Computed values

monoclinic C₈H₄N₂S₂ [No. 14]; rVV10; volume: 11 Å³/atom; vs observed: volume 11.69 Å³/atom (153 K, diffraction)
orthorhombic WAlO₄ (tungsten aluminum oxide) [No. 65]; HSE06; volume: 10 Å³/atom; vs observed: WAlO4 (C2/m): volume 9.78 Å³/atom (diffraction)
tetragonal BaLa₂PdO₅ (barium lanthanum palladium oxide) [No. 127]; SevenNet-0 (machine-learned potential); volume: 16 Å³/atom
trigonal Pd₂PTe₃ [No. 164]; r2SCAN; volume: 23 Å³/atom
tetragonal Cr-Au-Pd compound CrAuPd₆ [No. 123]; PBEsol (remark: not the ground state); volume: 15 Å³/atom
Fe7Co5PtNi [P4mm], at 5 GPa; EAM (force field); volume: 11 Å³/atom
trigonal Cs₂Li₄MoO₆ (cesium lithium molybdenum oxide) [No. 164]; PBEsol; volume: 13 Å³/atom
triclinic C₂₄H₁₂B₂N₄S₄ [No. 2]; rVV10; volume: 12 Å³/atom; vs observed: volume 12.53 Å³/atom (173 K, diffraction)